formula, space group, case, experiment, theory, remark, volume [Å³/atom]
Fe2CoNi, "R-3m, no. 166", -, -, EAM (force field), -, 11.3
NaLaTiNbO6, "F-43m, no. 216", -, -, SevenNet-0 (machine-learned potential), -, 12.6
K6ZnSe4, "P63mc, no. 186", -, -, PET-OMat-S (machine-learned potential), -, 33.4
SrBaHf2O6, "P4/mmm, no. 123", -, -, MACE-MPA-0+D3(BJ) (machine-learned potential), -, 14.3
MoCo4Ni3, "P-4m2, no. 115", -, -, MACE-MPA-0 (machine-learned potential), -, 11.4
L10 CuNi, "P4/mmm, no. 123", under uniaxial strain of +3% in the [100] direction, -, GGA-PBE, -, 11.4
ScGe2NbO8, "I-4, no. 82", under uniaxial strain of -1% in the [001] direction, -, MACE-MPA-0 (machine-learned potential), -, 10.3
A15 Ta3Si, -, -, -, MACE-MPA-0 (machine-learned potential), -, 16.2
SnGeO4, "Cmmm, no. 65", -, -, PET-MAD-S 1.6 (machine-learned potential), -, 10.7
Pb5CdS6, "C2/m, no. 12", -, -, SevenNet-0 (machine-learned potential), -, 26.1
fluorite-type Al2Cu, -, -0.5% equibiaxial strain in (111), unstrained Al2Cu (I4/mcm): volume 14.96 Å³/atom (diffraction), EAM (force field), -, 15.1
Ga2SeS, "P63mc, no. 186", -1.5% equibiaxial strain in (0001), -, PBE+D3(BJ), -, 22.5
TiN, -, under uniaxial strain of +1.5% in the [001] direction, unstrained TiN (Fm-3m): volume 9.51 Å³/atom (diffraction), GGA-PBEsol, -, 9.4
rock-salt SrSe, Fm-3m, at 8 GPa, SrSe (Fm-3m) at ambient pressure: volume 30.23 Å³/atom (diffraction), r²SCAN, -, 27.1
BaSrW2O8, "I-4, no. 82", +2.25% equibiaxial strain in (001), -, GGA-PBEsol, -, 15.9
CdZnSeTe, "R3m, no. 160", -, -, PET-OMat-S (machine-learned potential), -, 29.7
AgAl, "R-3m, no. 166", starting prototype: CuPt, -, EAM (force field), doubtful: it relaxed to a cell whose proportions differ from the given one's by over 8%, 16.6
TaPt3SSe7, "P3m1, no. 156", -, -, LDA, -, 20.2
Ti2N2O, Cmc21, -, -, MACE-MPA-0+D3(BJ) (machine-learned potential), -, 16.0
Cs2NaMnF6, C2/m, -, -, PBE+U, -, 18.3
Ba3Ti2SnO9, Cmm2, +2.4% uniaxial strain along [010], -, rigid-ion Morse (force field), doubtful, 13.4
BaSrZrTiO6, "I-4, no. 82", -, -, SevenNet-0+D3(BJ) (machine-learned potential), -, 13.5
TaNb6N7, "P-6m2, no. 187", -2.4% equibiaxial strain in (0001), -, GGA-PBE, -, 10.5
HfZr2NbO8, "P-4m2, no. 115", -1.5% equibiaxial strain in (110), -, GGA-PBEsol, -, 10.6